Simulation summary

Q: What does LDA (VWN) give for Ir3Si2 (P-3m1) (-1% (0001) biaxial strain)?
A: The density of states within about 0.2 eV of the Fermi level is 0.209 states/eV per atom.

Q: What does DFT (PBEsol) give for KBa2O6I (R-3) (+1.6% uniaxial strain along [11-20], other dimensions held)?
A: The computed band gap is 2.73 eV.

Q: What does HSE06 hybrid DFT give for RbLa2TlSe4 (P-6m2)?
A: The computed smallest direct gap is 3.259 eV and the hole mass (harmonic mean over directions) is 0.973 m_e.

Task: estimate the r2SCAN meta-GGA result for Ba2OSe (P4/nmm).
Answer: formation energy -2.57 eV/atom

Task: estimate the PET-OMat-S (machine-learned potential) result for VCo6Ge6 (P6/mmm).
Answer: volume 12.9 Å³/atom

Q: What does rVV10 give for C11H17NS3 (P1)?
A: The mean electron effective mass is 4.60 m_e.

Q: What does rVV10 give for HfTiSn2Se2Te6 (P1) (remark: doubtful: it relaxed to a cell whose proportions differ from the given one's by over 8%)?
A: The volume is 30.5 Å³/atom.

Q: What does MN12-SX give for Z-phase NbCrN?
A: The computed band gap is 0.00 eV.

Q: What does HSE06 hybrid DFT give for CsSbTe2 (R3m) (shear strain of +2.4% between the [0001] and [11-20] directions)?
A: The computed smallest direct gap is 1.661 eV, the energy relative to the unstrained cell is 1.059 meV/atom and the shear stress is 0.371 GPa.

Q: What does r2SCAN meta-GGA give for Ga7N6Sb (R3m)?
A: The volume is 13.7 Å³/atom.

Q: What does r2SCAN+SOC give for SrZnBiSb (I4/mmm) (remark: doubtful: it includes the strain energy of another functional's geometry)?
A: The formation energy is -0.63 eV/atom.

Q: What does HSE06 hybrid DFT give for Fe4Al3Ge (P4/mmm) (remark: doubtful: the cells may be in different spin or electronic states, so their differences needn't come from the stated change)?
A: The density of states within about 0.2 eV of the Fermi level is 0.159 states/eV per atom, the spin polarisation near the Fermi level is -5.53 % and the largest spin moment on one atom is 1.369 μB.

Task: estimate the SevenNet-l3i5 (machine-learned potential) result for UIr6Ge6 (P6/mmm) (remark: not the ground state).
Answer: shear modulus (Hill average) 46.64 GPa, Young's modulus (Hill average) 129.8 GPa, elastic constant C11 273.0 GPa, elastic constant C12 178.6 GPa, elastic constant C13 134.0 GPa and elastic constant C33 362.0 GPa

Q: What does PBEsol+DMFT give for TiNb2Ir4Al (R-3m)?
A: The largest lasting moment of a d shell in the paramagnet is 0.141 μB, the largest instantaneous moment of a d shell is 1.692 μB and the mass enhancement of the quasiparticles is 1.075.

Task: estimate the r2SCAN meta-GGA result for Zr3NbTi2Ge4 (Amm2).
Answer: longest distance from Nb to its first shell of neighbours 2.783 Å

Task: estimate the rMS-RPBEl result for inverse Heusler Fe2CoGe (-1% [001] uniaxial strain).
Answer: net magnetic moment 1.26 μB/atom
When unstrained Fe2CoGe (F-43m) is measured, the saturation moment per atom is 1.35 μB (polycrystal, 5 K, SQUID magnetometry at 5 T).